ferroelectric orthorhombic hafnium dioxide by AM05 → average volume per atom 11.0 Å³/atom [observed: HfO2 (P21/c): volume 11.53 Å³/atom (diffraction)]
tetragonal CdMnO3 (space group I4/mcm) by PBEsol (remark: doubtful: the gap is so narrow that the bands may be inverted) → CBM effective mass 0.46 m0
HgTiO3 (space group R-3c) by mBJ → hole conductivity effective mass (directional harmonic mean) 4.629 m0
orthorhombic FePtPd6 (space group Cmcm) by PET-OMat-S (machine-learned potential) → average volume per atom 15.0 Å³/atom
HfWO5 (space group Amm2) by HSEsol (remark: doubtful: the step to a band edge, which was taken from another method's bands, may not hold here) → theoretical bandgap energy 1.01 eV
orthorhombic ordered TlGaSe0.5Te1.5 (space group Fmm2), uniaxial strain ε = +0.75% along [100] by PBEsol → maximum first-shell bond length around thallium 3.511 Å, mean lateral strain ε_lat -0.207 %
rhombohedral Rh2S3 (rhodium sesquisulfide) (space group R-3c), external pressure of 1.5 GPa by PBE → a-axis length 5.985 Å, unit-cell edge length c 15.79 Å, ρ 6.140 g cm⁻³, ⟨dNN⟩ 2.350 Å, distance from sulfur to the closest atom in its first coordination shell 2.350 Å, maximum first-shell bond length around sulfur 2.393 Å [observed: Rh2S3 (orthorhombic, Pbcn) at ambient pressure: density 6.4 g/cm³]
orthorhombic ordered Mg0.25Zn0.75O (space group Pmm2), external pressure of 10 GPa by HSE06@PBE → theoretical minimum direct band gap 3.197 eV [observed: Mg0.25Zn0.75O (alloy, wurtzite, P63mc): band gap 3.8 eV (film, 300 K, optical absorption)]